First-principles data

| compound | space group | system | method | remark | highest zone-center phonon [cm⁻¹] | expt. |
|---|---|---|---|---|---|---|
| W6TiHf | Cmmm | - | MACE-MPA-0 (machine-learned potential) | without LO-TO splitting | 267 | - |
| ZrSc2N | Immm | - | DFT (PBEsol) | without LO-TO splitting | 508 | - |
| scheelite-type ZrSiO4 | - | 5 GPa | r2SCAN meta-GGA | without LO-TO splitting | 912 | ZrSiO4 (I41/a) at ambient pressure: highest zone-centre phonon 887 cm⁻¹ (298 K, Raman) |
| CaAuF5 | P-1 | -0.5% biaxial strain in the (001) plane | r2SCAN meta-GGA | without LO-TO splitting | 604 | - |
| AlGaNSb | Pmc2_1 | - | r2SCAN meta-GGA | without LO-TO splitting | 727 | - |
| Cu4AuZr | F-43m | (111) in-plane biaxial strain of -1.6% | PET-MAD-S 1.6 (machine-learned potential) | without LO-TO splitting | 353 | - |
| Pd2VTaSi4 | P4/mmm | - | HSE06 hybrid DFT | without LO-TO splitting | 362 | - |
| Bi2Zn2NaK | P4mm | - | DFT (PBEsol) | without LO-TO splitting | 163 | - |
| In3Sc2YN6 | P-3m1 | - | DFT (PBEsol) | without LO-TO splitting | 608 | - |
| BiScO3 | R-3 | 2 GPa | r2SCAN meta-GGA | without LO-TO splitting | 584 | - |
| Zr2Hg3Cs2S8 | P-1 | - | DFT (PBEsol) | without LO-TO splitting | 386 | - |
| Al3PtWTi | Amm2 | uniaxially strained by -3% along [010], zero transverse strain | PET-MAD-S 1.6 (machine-learned potential) | without LO-TO splitting | 399 | - |
| tetragonal perovskite NbKO3 | - | - | SevenNet-l3i5 (machine-learned potential) | without LO-TO splitting | 631 | NbKO3 (orthorhombic perovskite, Amm2): highest zone-centre phonon 600 cm⁻¹ (ceramic, 300 K, Raman) |
| wurtzite CdTe | P63mc | at 4 GPa | DFT-LDA | without LO-TO splitting | 173 | CdTe (F-43m) at ambient pressure: highest zone-centre phonon 141 cm⁻¹ (Raman scattering) |
| WLaF6 | Fm-3m | - | SevenNet-0 (machine-learned potential) | without LO-TO splitting | 640 | - |
| Hg3BeTe4 | P3m1 | - | DFT (PBEsol) | without LO-TO splitting | 448 | - |